Simulation summary

## L10 NbIr
PBE+D3 results
atomic volume: 15.6 Å^3/atom
measured: volume = 15.67 Å³/atom (diffraction)

## layered LiVO₂
RPBE results
atomic volume: 9.2 Å^3/atom

## RbSb (P2₁2₁2₁)
MS2 results
atomic volume: 43.0 Å^3/atom
measured: volume = 42.17 Å³/atom (diffraction)

## γ′-Ni3Al (Pm-3m)
PBE+D3 results
atomic volume: 10.9 Å^3/atom

## NdIr2 (Fd-3m)
SCAN results
atomic volume: 18.2 Å^3/atom
measured: volume = 18.33 Å³/atom (diffraction)

## iron thiophosphate (C2/m)
PBE results
atomic volume: 22.5 Å^3/atom
measured: volume = 19.73 Å³/atom (diffraction)

## scheelite SrWO4 (I41/a)
PBEsol results
atomic volume: 14.4 Å^3/atom

## B2 titanium nickelide (Pm3̄m)
RPBE results
atomic volume: 14.0 Å^3/atom
measured: TiNi (P21/m): volume = 13.68 Å³/atom (diffraction)

## CuAl2O4 (Fd-3m)
optB86b-vdW results
atomic volume: 9.6 Å^3/atom
measured: volume = 9.40 Å³/atom (diffraction)

## BST 50/50 (Fm3̄m)
revPBE+D3 results
atomic volume: 12.4 Å^3/atom

## chalcopyrite-type zinc germanium diphosphide
SCAN results
atomic volume: 19.8 Å^3/atom
measured: volume = 20.05 Å³/atom (diffraction)

## SnP₂S₆ (R3)
LAK results
atomic volume: 24.0 Å^3/atom

## strontium magnesium tetrafluoride (P2₁)
r2SCAN0 results
atomic volume: 13.0 Å^3/atom
measured: volume = 13.31 Å³/atom (298 K, diffraction)

## type-I clathrate Ba₄Cu₃Ge₂₀
optB88-vdW results
atomic volume: 23.2 Å^3/atom
measured: volume = 22.53 Å³/atom (diffraction)

## LuAg₂ (I4/mmm)
r²SCAN results
atomic volume: 20.1 Å^3/atom

## rock-salt rubidium bromide
PBEsol results
atomic volume: 40.1 Å^3/atom
measured: volume = 40.65 Å³/atom (diffraction)